Computed values

1. Fe2ZrS7 [#38]: r2SCAN+rVV10 ΔEf -0.69 eV atom⁻¹
2. ZnSc2GeO6 [P21/c]: r2SCAN+U ΔEf -2.88 eV atom⁻¹
3. palladium ditelluride (PdTe2) [#205]: r2SCAN meta-GGA ΔEf -0.29 eV atom⁻¹ [experimental value: PdTe2 (P-3m1): formation enthalpy = -75.75 kJ/mol (298.15 K, solution calorimetry)]
4. indium monoselenide (InSe) [#140]: r2SCAN+rVV10 ΔEf -0.56 eV atom⁻¹ [experimental value: InSe (R3m): formation enthalpy = -118 kJ/mol, or -0.6114 eV/atom (powder, 298 K, standard enthalpy from Barin's thermochemical tables)]
5. CaScGaO4 [#19], treated as non-magnetic: r2SCAN+U ΔEf -3.09 eV atom⁻¹
6. ordered Sc0.4Ga0.6N [#6]: r2SCAN meta-GGA ΔEf -1.07 eV atom⁻¹
7. Gd3TiO6 [#148]: r2SCAN+U ΔEf -3.66 eV atom⁻¹
8. PbPaTe [#139]: r2SCAN+rVV10 ΔEf -0.65 eV atom⁻¹
9. Li3O [P-3m1]: r2SCAN meta-GGA ΔEf -1.47 eV atom⁻¹
10. XA-type V2FeAl: r2SCAN meta-GGA ΔEf -0.23 eV atom⁻¹
11. Ba5CuC2O2 [Pm]: r2SCAN meta-GGA ΔEf -1.11 eV atom⁻¹
12. La3Ru7 [#150]: r2SCAN meta-GGA ΔEf -0.09 eV atom⁻¹
13. Zn3InAlN4 [#7]: r2SCAN meta-GGA ΔEf -0.36 eV atom⁻¹
14. Cs2TlErBr6 [#14]: r2SCAN+rVV10 ΔEf -1.91 eV atom⁻¹
15. Cr3Ti2S6 [#148]: r2SCAN meta-GGA ΔEf -1.22 eV atom⁻¹
16. WSe4 [C2/m], no spin: r2SCAN+rVV10 ΔEf -0.28 eV atom⁻¹
17. Sr2Th4H13 [#47]: r2SCAN meta-GGA ΔEf -0.60 eV atom⁻¹
18. Hf2SnO5 [#29]: r2SCAN+rVV10 ΔEf -3.24 eV atom⁻¹
19. MgWMo2Se6 [P-1]: r2SCAN+rVV10 ΔEf -0.75 eV atom⁻¹
20. CuGaO [#12]: r2SCAN meta-GGA ΔEf -1.13 eV atom⁻¹
21. AlNbMoO7 [#12], treated as non-magnetic: r2SCAN+rVV10 ΔEf -2.61 eV atom⁻¹
22. Li4AgNiO3 [#123]: r2SCAN meta-GGA ΔEf -1.42 eV atom⁻¹
23. Mg5VO6 [#12]: r2SCAN+U ΔEf -2.90 eV atom⁻¹
24. LiCu10Ta4Ni2S16 [#115]: r2SCAN+rVV10 ΔEf -0.70 eV atom⁻¹